Calculated properties

cubic GeTe
functional: rev-vdW-DF2
volume: 26.8 Å^3/atom
lab value: volume = 26.81 Å³/atom (diffraction)